According to DFT-LDA, In2GaN3 in P-3m1 (+0.75% biaxial strain in the (10-10) plane) (remark: without LO-TO splitting) has a highest-frequency Γ mode without LO–TO splitting of 567 1/cm.

At the DFT (PBEsol) level, tetragonal RhAg4 in I4/m shows a computed band gap of 0.00 eV.

According to rev-vdW-DF2, monoclinic TiSnNbS6 in Cm (on the lattice of TiSnNbSe6) (remark: doubtful) has a DOS within ~0.2 eV of EF of 0.355 states/eV per atom.

According to HSE06 hybrid DFT, corundum-type gallium sesquioxide has a computed direct band gap of 4.783 eV. In the lab, it shows a smallest direct gap of 5.3 eV (α (corundum)).

At the revPBE level, Nb2WMo2 in I4/mmm shows a DOS within ~0.2 eV of EF of 0.540 states/eV per atom.

According to revPBE+D3(BJ)+U, tetragonal CuIn5Se8 in P-42m (+2% biaxial strain in the (001) plane) has a computed direct band gap of 0.457 eV. When CuIn5Se8 (P-42m) is measured, the band gap is 1.32 eV (film).

According to r2SCAN meta-GGA, tetragonal AlSiGeTaO8 in I-4m2 (remark: doubtful) has a directional harmonic mean hole mass ⟨1/mh*⟩⁻¹ of 1.438 m₀.

At the GFN1-xTB (tight binding) level, a 2D sheet of Nb2WMoS6Se2 (+1.5% biaxial strain in its plane) shows a DOS within ~0.2 eV of EF of 0.855 states/eV per atom, an energy relative to the unstrained structure of 6.265 meV atom⁻¹ and an avg. in-plane σ2D (tension > 0) of 1.178 N/m.